DFT results

crystal & symmetry & system & experiment & method & remark & result \\
\hline
SrNdV2O5 & P4/mmm & - & - & PET-OMat-S (machine-learned potential) & - & shear modulus (Hill average) 52.86 GPa; Young's modulus (Hill average) 140.3 GPa; elastic constant C11 224.8 GPa; elastic constant C12 162.6 GPa; elastic constant C13 75.87 GPa; elastic constant C33 179.2 GPa \\
ordered Rb$_{0.5}$Li$_{0.5}$PbCl$_{3}$ & P4/mmm & at 3 GPa & - & PBE & - & lattice constant a 5.458 Å; lattice constant c 11.01 Å; density 3.641 g/cm³; mean distance to the nearest neighbour 2.939 Å \\
Cu$_{3}$TeS$_{3}$Cl & R3m & - & - & PW91 & - & mean electron mass 0.37 m_e \\
SiC & P3m1 & -0.75% biaxial strain in the (0001) plane & - & EDIP (force field) & - & energy relative to the unstrained cell 1.885 meV/atom; mean in-plane stress, positive in tension -3.910 GPa \\
MoBiBr & P$\bar{6}$m2 & - & - & LDA & - & volume 22.7 Å³/atom \\
gray tin (Sn) & - & - & Sn (alpha (diamond cubic), Fd-3m): highest zone-centre phonon 196.7 cm⁻¹ (film, 300 K, Raman mapping) & LDA & without LO-TO splitting & top optical phonon 192 cm-1 \\
CdSnNAs & R3m & - & - & PBEsol & - & volume 21.0 Å³/atom \\
ordered Ge$_{0.5}$Si$_{0.5}$OS & C2 & - & - & PBEsol & - & shortest distance from Ge to its first shell of neighbours 1.749 Å; longest distance from Ge to its first shell of neighbours 2.232 Å \\
ordered In$_{0.25}$Ga$_{0.125}$Al$_{0.625}$N & P3m1 & +1.6% biaxial strain in the (0001) plane & - & LAK & - & mean electron mass 0.30 m_e \\
AlIn3O6 & Pm & - & - & SevenNet-l3i5 (machine-learned potential) & without LO-TO splitting & top optical phonon 707 cm-1 \\
MgCdSiGeO6 & R3 & +1.5% biaxial strain in the (0001) plane & - & HSE06@PBE & - & computed band gap 4.20 eV \\
ordered W$_{0.25}$Mo$_{0.75}$Te$_{2}$ & Imm2 & -1.2% biaxial strain in the (001) plane & - & rev-vdW-DF2 & - & volume 24.9 Å³/atom \\